Computed values

- tetragonal Ba<sub>2</sub>ZrTiO<sub>6</sub> (No. 123): r2SCAN meta-GGA a-axis length 4.120 Å, lattice parameter c 8.170 Å, density 6.104 g/cc, mean distance to the closest neighbouring atom 2.182 Å
- MgZnO2 (C2/m): r2SCAN meta-GGA (remark: doubtful: it includes the strain energy of another functional's geometry) E<sub>form</sub> -2.26 eV atom⁻¹
- monoclinic PtNiGeSi (No. 6): DFT (PBE) density of electronic states g(E) within roughly 0.2 eV on either side of the Fermi level 0.279 states/eV per atom
- monoclinic titanium tetrabromide (TiBr<sub>4</sub>) (No. 15), (001) in-plane biaxial strain of +2.4%, no out-of-plane cell relaxation: PBE+D3(BJ) conduction-band effective mass 3.83 m_e
- awaruite (Ni<sub>3</sub>Fe): DFT-LDA magnetic moment per atom 1.17 Bohr magnetons per atom [experiment: saturation moment per atom 1.2 μB (Cu3Au type, 0 K, ordered state)]
- monoclinic AuFeHf<sub>2</sub>F<sub>11</sub> (No. 12): r2SCAN meta-GGA magnetic moment per atom 0.27 Bohr magnetons per atom
- face-centered cubic rhodium metal: SCAN θ<sub>D</sub>^el 502.2 K [experiment: Debye temperature 478 K (from elastic constants)]
- tetragonal lanthanum niobate (LaNbO<sub>4</sub>) (No. 115): r2SCAN meta-GGA computed direct gap E<sub>g</sub>,dir 2.418 eV [experiment: LaNbO4 (monoclinic fergusonite, C2/c): band gap 4.35 eV (powder, UV-vis diffuse reflectance)]
- Ti3InN4 (Pm-3m): DFT-LDA density 6.566 g/cc, mean distance to the closest neighbouring atom 2.150 Å, a-axis length 4.300 Å, ⟨d<sub>NN</sub>⟩ (Ti site, 6-fold coordination) 2.150 Å
- LaZn2Pt3 (Cmmm), -0.8% uniaxial strain along [010]: DFT (PBEsol) volume 17.7 Å^3/atom
- monoclinic HfZrGe<sub>2</sub>O<sub>8</sub> (No. 8): SevenNet-l3i5 (machine-learned potential) E<sub>form</sub> -2.46 eV atom⁻¹
- monoclinic FeCo<sub>2</sub>NiB<sub>2</sub> (No. 8): PET-OMat-S (machine-learned potential) (remark: without LO-TO splitting) ω<sub>max</sub>(Γ) 518 cm⁻¹
- trigonal palladium thiophosphate (Pd<sub>3</sub>P<sub>2</sub>S<sub>8</sub>) (No. 164), -3% uniaxial deformation along [1-100]: rev-vdW-DF2 hole conductivity effective mass (directional harmonic mean) 1.172 m_e, elastic strain energy 1.293 meV/atom, axial stress under uniaxial loading (tensile positive) -0.602 GPa
- TiW4Ru5 (P4/mmm), on the lattice of TiNb4Ru5: WC (remark: doubtful) density of electronic states g(E) within roughly 0.2 eV on either side of the Fermi level 1.276 states/eV per atom
- rhombohedral PtCu<sub>4</sub> (No. 166), (0001)-plane biaxial strain: +0.5%: MEAM (force field) volume 12.8 Å^3/atom
- trigonal InGaAs<sub>2</sub> (No. 156): GFN1-xTB (tight binding) (remark: without LO-TO splitting) ω<sub>max</sub>(Γ) 254 cm⁻¹
- rhombohedral BST50 (BaSrTi<sub>2</sub>O<sub>6</sub>) (No. 160), (0001) in-plane biaxial strain of -3%, no out-of-plane cell relaxation: rigid-ion Morse (force field) (remark: doubtful) elastic strain energy 31.65 meV/atom, mean in-plane normal stress in the tension-positive convention -14.63 GPa
- BaSrHfTiO6 (Pmmm), +1.5% uniaxial strain along [001]: DFT (PBE) elastic strain energy 2.289 meV/atom, axial stress under uniaxial loading (tensile positive) 3.732 GPa
- PtSb2 (Pa-3), on the lattice of AuSb2: DFT (PBE) minimum optical phonon frequency ω<sub>min</sub> at the Γ point (imaginary modes negative) 64.08 cm⁻¹
- rhombohedral In<sub>2</sub>NSb (No. 160), +0.75% uniaxial deformation along [11-20]: DFT (PBEsol) (remark: doubtful) Fermi velocity averaged over the Fermi surface 5.179 10⁵ m/s
- monoclinic TiRu<sub>2</sub>IrO<sub>8</sub> (No. 10), +1.6% uniaxial deformation along [100]: DFT (PBE) distance from ruthenium to the furthest atom in its first coordination sphere 1.999 Å, average transverse strain -0.640 %
- monoclinic HfPtS<sub>4</sub> (No. 10), (100) in-plane biaxial strain of -3.6%, no out-of-plane cell relaxation: DFT (PBE) hole conductivity effective mass (directional harmonic mean) 0.541 m_e
- In2AlGaO6 (Cm): DFT (PBEsol) E<sub>form</sub> -1.96 eV atom⁻¹
- CoIrAgCu (P3m1): DFT (PBE) volume 14.0 Å^3/atom
- HfZrO4 (Pmmn), -0.5% uniaxial strain along [100]: SevenNet-0 (machine-learned potential) elastic strain energy 0.177 meV/atom, axial stress under uniaxial loading (tensile positive) -0.988 GPa
- tetragonal InGaPAs (No. 115), (001)-plane biaxial strain: +0.75%: DFT-LDA (remark: without LO-TO splitting) ω<sub>max</sub>(Γ) 344 cm⁻¹
- orthorhombic MoFe<sub>2</sub>B<sub>4</sub> (No. 71), -1.5% uniaxial deformation along [001]: DFT (PBEsol) density of electronic states g(E) within roughly 0.2 eV on either side of the Fermi level 0.519 states/eV per atom, spin polarisation in the vicinity of the Fermi level -59.29 %, largest local magnetic moment (spin contribution) 0.687 μ_B, elastic strain energy 2.948 meV/atom, axial stress under uniaxial loading (tensile positive) -7.869 GPa
- orthorhombic WMo (No. 65), (010)-plane biaxial strain: +1.5%: DFT (PBE) distance from tungsten to the furthest atom in its first coordination sphere 2.787 Å, (010) out-of-plane strain -1.335 %
- monoclinic WTeMoO<sub>9</sub> (No. 10): DFT (PBEsol) (remark: doubtful: the gap is so narrow that the bands may be inverted) conduction-band effective mass 0.22 m_e
- Co3InSnS2 (R-3m), -1.5% biaxial strain in the (11-20) plane: rev-vdW-DF2 (remark: doubtful: the gap is so narrow that the bands may be crossed or inverted) computed direct gap E<sub>g</sub>,dir 0.289 eV
- orthorhombic W<sub>3</sub>TeO<sub>12</sub> (No. 38): DFT (PBE) (remark: doubtful) hole conductivity effective mass (directional harmonic mean) 1.656 m_e
- zinc-blende cadmium sulphide, at a pressure of 4 GPa: DFT-LDA hole conductivity effective mass (directional harmonic mean) 0.287 m_e [experiment: CdS (wurtzite, zincblende) at ambient pressure: hole mass 0.8 m_e (300 K)]